Q: What does WC give for the vanadium cobalt germanide VCo2Ge [Fm-3m, No. 225]?
A: The total magnetic moment per atom is 0.7 μ_B/atom.

Q: What does DFT (PBEsol) give for L12-ordered CoPt3 (+1% biaxial strain parallel to (110))?
A: The total magnetic moment per atom is 0.7 μ_B/atom.
As measured, unstrained Co0.25Pt0.75 (Pm-3m) has a saturation moment per atom of 0.7 μB.

Task: estimate the DFT (r2SCAN) result for the magnesium manganese molybdenum oxide MgMnMo2O8 [P2, No. 3] (+1% biaxial strain parallel to (010)).
Answer: total magnetic moment per atom 0.4 μ_B/atom

Task: estimate the OFR2 result for the hafnium niobium molybdenum sulfide HfNbMoS6 [R3, No. 146] (remark: not the ground state).
Answer: total magnetic moment per atom 0.2 μ_B/atom

Task: estimate the MVS result for La2MnZnAs2S2 [P-4m2, No. 115] (+1% biaxial strain parallel to (100)).
Answer: total magnetic moment per atom 0.0 μ_B/atom

Task: estimate the SCAN result for the vanadium nickel silicide VNi2Si2 [I4/mmm, No. 139].
Answer: total magnetic moment per atom 0.2 μ_B/atom

Q: What does OFR2 give for the cobalt nitride Co3N2 [I4/mmm, No. 139]?
A: The total magnetic moment per atom is 0.2 μ_B/atom.

Q: What does DFT (PBEsol) give for LiNi2 [Imma]?
A: The total magnetic moment per atom is 0.3 μ_B/atom.

Task: estimate the DFT (PBEsol) result for CrPd8 [I4/mmm] (spins alternating (110) planes).
Answer: total magnetic moment per atom 0.0 μ_B/atom

Q: What does DFT (PBEsol) give for the lithium manganese antimonide LiMnSb [P4/nmm, No. 129] (remark: not the ground state)?
A: The total magnetic moment per atom is 1.3 μ_B/atom.

Task: estimate the hybrid DFT (HSE06) result for zincblende MnTe (+1.5% biaxial strain parallel to (111)).
Answer: total magnetic moment per atom 2.5 μ_B/atom

Task: estimate the hybrid DFT (HSE06) result for intermetallic MnW3Co8 [P-4m2, No. 115].
Answer: total magnetic moment per atom 1.6 μ_B/atom

Task: estimate the DFT (r2SCAN) result for intermetallic Co2NiIn3 [I4/mmm, No. 139] (ordering with I4/mmm symmetry, 56% of pairs unlike).
Answer: total magnetic moment per atom 0.4 μ_B/atom

Q: What does DFT (PBEsol) give for the iron gallium silicide Fe5GaSi2 [I4/mmm, No. 139]?
A: The total magnetic moment per atom is 0.4 μ_B/atom.

Task: estimate the LDA (VWN) result for intermetallic TiCo [Pm-3m, No. 221] (uniaxial strain ∥ [111]: -1.2%) (remark: doubtful).
Answer: total magnetic moment per atom 0.0 μ_B/atom

Task: estimate the r²SCAN+rVV10 result for VZr3Se5Te3 [P3m1, No. 156].
Answer: total magnetic moment per atom 0.1 μ_B/atom

Task: estimate the DFT (LDA) result for intermetallic FePt5 [Cmmm, No. 65].
Answer: total magnetic moment per atom 0.7 μ_B/atom

Q: What does v2-sregTM give for the calcium cobalt oxide Ca3Co2O6 [R-3c, No. 167]?
A: The total magnetic moment per atom is 0.3 μ_B/atom.
Measurements on it find a saturation moment per atom of 0.4364 μB (Ca3Co2O6-type chain structure, magnetization).

Task: estimate the LDA (VWN) result for the cobalt chromium rhodium selenide CoCrRhSe4 [Cm, No. 8] (parallel (FM) spin order).
Answer: total magnetic moment per atom 0.3 μ_B/atom

Task: estimate the DFT (PBEsol) result for intermetallic V4Fe5Ga [P4/mmm, No. 123].
Answer: total magnetic moment per atom 0.2 μ_B/atom

Task: estimate the BEEF-vdW result for intermetallic Fe2RuNi2Cu [C2, No. 5] (uud state).
Answer: total magnetic moment per atom 0.3 μ_B/atom

Task: estimate the DFT (r2SCAN) result for Co4Pd4Ni [I4/mmm].
Answer: total magnetic moment per atom 1.1 μ_B/atom

Task: estimate the HLE17 result for intermetallic Ti4CoAu8Al3 [P4/mmm, No. 123] (at 8 gigapascals).
Answer: total magnetic moment per atom 0.5 μ_B/atom

Q: What does DFT (PBEsol) give for the manganese molybdenum silicide Mn5MoSi2 [P-4m2, No. 115]?
A: The total magnetic moment per atom is 0.0 μ_B/atom.

Task: estimate the HISS result for CrB-type MnB (-0.8% biaxial strain parallel to (010)).
Answer: total magnetic moment per atom 1.3 μ_B/atom
In the lab, unstrained MnB (Cmcm) shows a saturation moment per atom of 0.77 μB (10 K, vibrating-sample magnetometry).

Task: estimate the DFT (r2SCAN) result for Ti2Cu3 [P4/nmm] (+1.2% biaxial strain in the (001) plane).
Answer: total magnetic moment per atom 0.1 μ_B/atom

Task: estimate the DFT (r2SCAN) result for the praseodymium titanium germanide PrTiGe [P4/nmm, No. 129] (+2.4% (100) biaxial strain, out-of-plane dimension fixed) (remark: doubtful).
Answer: total magnetic moment per atom 1.4 μ_B/atom

Q: What does DFT (r2SCAN) give for intermetallic Ni5Cu3 [Cmmm, No. 65]?
A: The total magnetic moment per atom is 0.3 μ_B/atom.

Task: estimate the DFT (PBEsol) result for intermetallic SrCoCdGa2 [P4/mmm, No. 123] (cell parameters taken from SrCoZnGa2).
Answer: total magnetic moment per atom 0.0 μ_B/atom

Task: estimate the DFT (PBEsol) result for PtMn [P4/mmm] (+1% biaxial strain in the (100) plane).
Answer: total magnetic moment per atom 0.0 μ_B/atom

Task: estimate the DFT (PBEsol) result for intermetallic RePd2Co [I4/mmm, No. 139] (cell parameters taken from MnPd2Co).
Answer: total magnetic moment per atom 0.1 μ_B/atom

Q: What does LAK give for the barium ruthenium mercury oxide Ba2RuHgO6 [Fm-3m, No. 225]?
A: The total magnetic moment per atom is 0.2 μ_B/atom.